Calculated properties

cesium peroxide (Immm), at p = 1 GPa / PET-MAD-S 1.6 (machine-learned potential) / lowest zone-center optical phonon frequency (negative if imaginary): 73.83 cm^-1
CoPt2Al2 (Imm2) / MACE-MPA-0 (machine-learned potential) / ΔEf: -0.54 eV/atom
strontium stannate (Imma) / DFT-LDA / E − E(I4/mcm): -4.46 meV/atom
CdMgS2 (R-3m) / DFT (PBEsol) / theoretical density: 4.476 g/cm3 / mean nearest-neighbor separation: 2.631 angstrom / a-axis lattice constant: 3.751 angstrom / c: 18.34 angstrom / average Mg-site bond length (6 nearest neighbors): 2.610 angstrom
Al3LaO6 (R3) / DFT (PBE) / polycrystalline shear modulus in the Voigt-Reuss-Hill approximation: 96.43 GPa / VRH-averaged elastic modulus E: 245.4 GPa / elastic constant C11: 352.1 GPa / elastic constant C12: 125.8 GPa / elastic constant C13: 84.30 GPa
ReW3Se6Te2, sheet / DFT (PBEsol) / theoretical energy band gap: 0.00 eV
vacancy-ordered double perovskite cesium platinum iodide, +1.2% equibiaxial strain in (001) / r2SCAN meta-GGA / theoretical energy band gap: 0.73 eV [measured: unstrained Cs2PtI6 (Fm-3m): optical gap 1.3 eV (powder, UV-vis-NIR with integrating sphere)]
CdMg3S3Te (P3m1) / PET-OMAD-S (machine-learned potential) (remark: without LO-TO splitting) / highest Γ-point phonon frequency: 362 cm^-1
pyrochlore Os2Bi2O7, -0.75% equibiaxial strain in (001) / SevenNet-l3i5 (machine-learned potential) / volume: 12.9 Å³ per atom
PdCo4Fe5 (P4/mmm) / DFT (PBEsol) / theoretical density: 9.034 g/cm3 / mean nearest-neighbor separation: 2.438 angstrom / a-axis lattice constant: 2.750 angstrom / c: 15.11 angstrom / average Pd-site bond length (12 nearest neighbors): 2.682 angstrom
VW3S7Se (P3m1) / PBE+D3(BJ) / near-Fermi-level density of states (DOS, window half-width ≈ 0.4 eV): 0.180 states/eV per atom / near-EF spin polarization: -21.95 % / largest atomic spin magnetic moment: 0.667 μB
tantalum(V) nitride (Imm2) / DFT-LDA / theoretical energy band gap: 1.31 eV
ZrHf2GeO8 (P-4m2) / DFT-LDA / theoretical energy band gap: 0.97 eV
CuPt-ordered AlGaAs2 (R3m), -1.5% uniaxial strain parallel to [0001] / DFT (PBEsol) / a-axis lattice constant: 4.035 angstrom / c: 19.40 angstrom / theoretical density: 4.489 g/cm3 / mean nearest-neighbor separation: 2.446 angstrom / shortest Al–neighbor distance in the first coordination shell: 2.442 angstrom / longest Al–neighbour distance in the first coordination sphere: 2.455 angstrom
NbTi2ReS8 (P3m1) / DFT-LDA / theoretical energy band gap: 0.00 eV
Li3Sb (Fm-3m), +1.2% biaxial strain in the (111) plane / DFT (PBE) / hole eff. mass (directional harmonic avg.): 0.273 m₀ / total energy per atom referenced to zero strain: 1.265 meV/atom / average in-plane stress (σxx + σyy)/2 (tensile > 0): 1.098 GPa